DFT results

Compound & Symmetry & Case & Functional & Remark & Result & experimental value \\
\hline
ordered Mg0.5Zn0.5O & P3m1 & uniaxial strain ε = +3% along [11-20] & DFT (PBEsol) & doubtful & mh* (harmonic average over directions) 0.737 m0 & - \\
Zn2PbCs2S4 & C2/m & (001) in-plane biaxial strain of +0.8% & SCAN & - & mh* (harmonic average over directions) 1.212 m0 & - \\
PbZnSSe & R3m & - & r2SCAN meta-GGA & - & mh* (harmonic average over directions) 0.415 m0 & - \\
HgLiFrS2 & I-4m2 & - & r2SCAN meta-GGA & - & mh* (harmonic average over directions) 0.617 m0; median energy of optical transitions 6.090 eV & - \\
MoCaO4 & I4_1/a & 16 GPa & DFT (PBEsol) & doubtful & mh* (harmonic average over directions) 2.543 m0 & - \\
CuCsC2 & P4/mmm & - & r2SCAN+D3(BJ) & doubtful & mh* (harmonic average over directions) 0.947 m0 & - \\
WS2 & P-6m2 & (0001) in-plane biaxial strain of +0.75% & rev-vdW-DF2 & - & mh* (harmonic average over directions) 0.720 m0; energy relative to the unstrained structure 1.677 meV atom⁻¹; direction-averaged in-plane stress σip (positive for tension) 2.073 GPa & WS2 (single layer, P63/mmc): hole mass 0.4 m_e (monolayer, film, 110 K, ARPES) \\
C16H22Br6F2N2Si & P-1 & - & r2SCAN+rVV10 & doubtful & mh* (harmonic average over directions) 4.835 m0 & - \\
γ-MgH2 & Pbcn & -1.6% uniaxial strain along [010] & DFT (PBEsol) & - & mh* (harmonic average over directions) 1.022 m0; energy relative to the unstrained structure 0.630 meV atom⁻¹; longitudinal stress in uniaxial tension (+) or compression (−) -1.165 GPa & - \\
InGa3Al4As8 & C2 & at 1.5 GPa & r2SCAN meta-GGA & - & mh* (harmonic average over directions) 0.202 m0 & - \\
ZrScNO2 & Imma & - & DFT (PBEsol) & doubtful: the gap is so narrow that the bands may be inverted & mh* (harmonic average over directions) 0.208 m0 & - \\
C10H14O4Pt & P-1 & 1.5 GPa & MVS & doubtful & mh* (harmonic average over directions) 1.665 m0 & - \\
In2CaS4 & I422 & - & MS2 & - & mh* (harmonic average over directions) 0.813 m0 & - \\
CN & Pnnm & 8 GPa & rSCAN & - & mh* (harmonic average over directions) 0.621 m0 & - \\
SbAs5S3Se6 & Cm & - & rev-vdW-DF2 & doubtful: the gap is so narrow that the bands may be inverted & mh* (harmonic average over directions) 0.219 m0 & - \\
Sr4PbS5 & I4/mmm & - & LAK & - & mh* (harmonic average over directions) 0.297 m0 & - \\
ScGaNb2O8 & P-1 & +1.5% biaxial strain in the (010) plane & r2SCAN meta-GGA & doubtful & mh* (harmonic average over directions) 2.289 m0 & - \\
NaHS & Pmc2_1 & - & PBEsol+D3(BJ) & doubtful & mh* (harmonic average over directions) 1.670 m0 & - \\
C14H6Mn2O6 & P-1 & 1.5 GPa & r2SCAN+D3(BJ) & doubtful & mh* (harmonic average over directions) 9.240 m0 & - \\
InLiCs2Cl6 & Fm-3m & - & r2SCAN meta-GGA & doubtful & mh* (harmonic average over directions) 1.450 m0 & - \\
Al2Zn2N2SO & Pm & - & r2SCAN meta-GGA & - & mh* (harmonic average over directions) 0.575 m0 & - \\
AuLaS2 & Pnnm & - & r2SCAN meta-GGA & doubtful & mh* (harmonic average over directions) 0.808 m0 & - \\
HgCu2SiS2TeSe & P1 & biaxially strained by -4.5% in the (001) plane, cell otherwise fixed & r2SCAN meta-GGA & doubtful & mh* (harmonic average over directions) 0.308 m0 & - \\
post-aragonite CaCO3 & Pmmn & at 4 GPa & DFT (PBEsol) & doubtful & mh* (harmonic average over directions) 1.318 m0 & - \\
PtZrS4 & P2/m & - & r2SCAN+D3(BJ) & - & mh* (harmonic average over directions) 0.645 m0 & - \\
Al3BN4 & R3m & - & r2SCAN meta-GGA & - & mh* (harmonic average over directions) 0.700 m0 & - \\
ordered In0.75Ga0.125Al0.125N & P3m1 & (0001) in-plane biaxial strain of -1.2% & DFT (PBEsol) & - & mh* (harmonic average over directions) 0.140 m0; energy relative to the unstrained structure 3.939 meV atom⁻¹; direction-averaged in-plane stress σip (positive for tension) -3.595 GPa & - \\
CO2 & Pbcn & at 3 GPa & rVV10 & doubtful & mh* (harmonic average over directions) 2.286 m0 & - \\
beta-Zn2P2O7 & - & - & r2SCAN meta-GGA & - & mh* (harmonic average over directions) 1.345 m0; median energy of optical transitions 12.51 eV & - \\
WSe2 & P-6m2 & +1.5% biaxial strain in the (0001) plane & r2SCAN+D3(BJ) & - & mh* (harmonic average over directions) 0.816 m0; energy relative to the unstrained structure 6.625 meV atom⁻¹; direction-averaged in-plane stress σip (positive for tension) 3.335 GPa & WSe2 (2H (Bernal-stacked) bilayer, P63/mmc): hole mass 0.38 m_e (few layers, 2 layers, scanning SET compressibility) \\
AgRb2Fr3SbP & R3m & - & DFT (PBEsol) & - & mh* (harmonic average over directions) 0.890 m0 & - \\
MgCaSr2Cl8 & Cmmm & - & PBEsol+D3(BJ) & - & mh* (harmonic average over directions) 2.574 m0 & - \\